Calculated properties

| formula | space group | case | theory | remark | result | experiment |
|---|---|---|---|---|---|---|
| tetragonal AlGaIn2Sb4 | P-42m | - | AM05 | - | bulk modulus B_0 40 GPa | - |
| rhombohedral AlTlNP | R3m | - | PET-OMAD-S (machine-learned potential) | - | minimum optical phonon frequency ω_min at the Γ point (imaginary modes negative) -93.57 1/cm | - |
| cubic TiO2 | Fd-3m | - | PET-OMAD-S+D3(BJ) (machine-learned potential) | - | volume 23.9 Å³ per atom | TiO2 (P42/mnm): volume 10.38 Å³/atom (diffraction) |
| orthorhombic HgYCsSe3 | Cmcm | under biaxial strain of -1% in the (001) plane | DFT (r2SCAN) | - | unit-cell edge length a 4.230 Å; b 15.99 Å; lattice constant c 11.15 Å; D_calc 5.805 g/cc; mean nearest-neighbor separation 2.845 Å; d_min(Hg–first shell) 2.602 Å | HgYCsSe3 (Cmcm): a = 4.223, b = 15.839, c = 10.997 Å (153 K, diffraction, on the paper's own axes); unstrained HgYCsSe3 (orthorhombic, Cmcm): density 5.954 g/cm³ (single crystal, 153 K, calculated from X-ray cell) |
| cubic Ga4As3N | P-43m | - | SevenNet-l3i5 (machine-learned potential) | - | volume 19.9 Å³ per atom | - |
| orthorhombic NiPdPtCo3 | Pmm2 | - | DFT-PBE | - | D_calc 11.77 g/cc; mean nearest-neighbor separation 2.502 Å; unit-cell edge length a 2.631 Å; b 3.677 Å; lattice constant c 7.828 Å; ⟨d⟩ from the Co site to its 12 NNs 2.614 Å | - |
| hexagonal CrTaN2 | P-6 | - | PET-OMat-S (machine-learned potential) | - | minimum optical phonon frequency ω_min at the Γ point (imaginary modes negative) 108.2 1/cm | - |
| cubic SnZrSrBaO6 | F-43m | - | MACE-MPA-0 (machine-learned potential) | - | volume 14.6 Å³ per atom | - |
| orthorhombic ordered Sn0.5Ge0.5 | Pmna | under biaxial strain of +1% in the (001) plane | DFT (r2SCAN) | - | N(E) within ~0.2 eV of E_F 0.068 states/eV per atom; strain energy per atom 1.407 meV/atom; mean biaxial stress (tension positive) 0.877 GPa | - |
| rhombohedral WSSe | R3m | - | GW (G₀W₀@PBEsol) | - | theoretical direct gap E_g,dir 2.256 eV | WSSe (alloy, P63/mmc): optical gap 1.77 eV (1 layer, micro-photoluminescence peak) |
| triclinic SiO2 | P1 | - | DFT (r2SCAN) | - | formation enthalpy -2.97 eV per atom | SiO2 (c II, P3121): formation enthalpy -910.7 kJ/mol (298.15 K, crystalline form stable below 848 K) |
| rhombohedral Co3PtGeS2 | R-3m | - | LDA (VWN) | - | N(E) within ~0.2 eV of E_F 1.091 states/eV per atom; spin polarization around the Fermi energy 1.54 %; highest spin moment of any atom 0.530 μ_B | - |
| 2H-SnS2 | - | - | DFT (LDA) | - | theoretical direct gap E_g,dir 1.448 eV | smallest direct gap 2.88 eV (CdI2 type, single crystal, forbidden direct transitions, optical absorption) |
| monoclinic ZnCdMg2O4 | Pm | - | DFT (r2SCAN) | - | bulk modulus B_0 123 GPa | - |
| NaSn2As2 | R-3m | - | PET-MAD-S 1.6 (machine-learned potential) | - | formation enthalpy -0.30 eV per atom | - |
| tetragonal Pd2EuAs2 | P4/mmm | - | PBE+U | doubtful | N(E) within ~0.2 eV of E_F 0.412 states/eV per atom; spin polarization around the Fermi energy 4.53 % | - |
| TaSnS2Se2 | P3m1 | -0.8% biaxial strain in the (0001) plane | PBE+D3(BJ) | - | unit-cell edge length a 3.548 Å; lattice constant c 11.91 Å; D_calc 6.670 g/cc; mean nearest-neighbor separation 2.563 Å; d_min(Sn–first shell) 2.553 Å; longest Sn bond length in the first coordination shell 2.655 Å | - |
| wurtzite AlP | - | - | DFT-PBE | - | volume 21.2 Å³ per atom | - |
| SnTiSSe3 | - | sheet, +2% uniaxial strain along the shortest lattice vector, other dimensions fixed | PET-OMAD-S (machine-learned potential) | - | strain energy per atom 2.743 meV/atom; uniaxial stress as force per unit width (positive for tension) 1.123 N/m | - |
| hexagonal Fe2ThH2 | P6/mmm | - | DFT (r2SCAN) | - | volume 12.2 Å³ per atom | - |
| rock-salt CrN | - | - | RPBE | not the ground state | net spin moment 1.33 μB per atom | - |
| monoclinic Ru5Nb2Ti3 | P2/m | uniaxial strain ε = -0.8% along [100] | MACE-MPA-0 (machine-learned potential) | - | volume 15.1 Å³ per atom | - |
| orthorhombic AgMo | Cmmm | - | AM05 | - | formation enthalpy 0.49 eV per atom | - |
| cubic Ni | Fm-3m | - | revTPSS | - | net spin moment 0.67 μB per atom | saturation moment per atom 0.6 μB (bulk) |
| tetragonal Al3Ag2Ni | P4/mmm | under biaxial strain of -0.75% in the (001) plane | PET-OMat-S (machine-learned potential) | - | strain energy per atom 0.415 meV/atom; mean biaxial stress (tension positive) -0.543 GPa | - |
| tetragonal HfCaO2S | P4/mmm | under 3 GPa pressure | DFT-PBE | - | minimum optical phonon frequency ω_min at the Γ point (imaginary modes negative) -209.1 1/cm | - |
| rhombohedral GaP | R-3m | under biaxial strain of -1% in the (11-20) plane | DFT-PBEsol | - | lattice constant c 18.88 Å; D_calc 4.203 g/cc; mean nearest-neighbor separation 2.273 Å; d_min(Ga–first shell) 2.352 Å; longest Ga bond length in the first coordination shell 2.427 Å; out-of-plane strain ε_⊥ for the (11-20) orientation 0.527 % | unstrained GaP (cubic -43m, F-43m): density 4130 kg/m³ |
| orthorhombic ordered Hf0.25Ti0.75N | Cmmm | - | revTPSS | - | N(E) within ~0.2 eV of E_F 0.414 states/eV per atom | - |
| hexagonal close-packed La | - | under biaxial strain of +3% in the (0001) plane | DFT (LDA) | - | theoretical band gap E_g 0.00 eV | unstrained La (Fm-3m): band gap 0 eV (a metal, no gap) |
| MoTi2NbN4 | P2/m | - | PET-MAD-S 1.6 (machine-learned potential) | - | bulk modulus B_0 281 GPa | - |
| trigonal Pd2VTe4Se2 | P3m1 | - | PBE+D3(BJ) | - | net spin moment 0.18 μB per atom | - |
| rhombohedral MgCaOS | R3m | - | HSE06@PBE | - | theoretical band gap E_g 3.29 eV | - |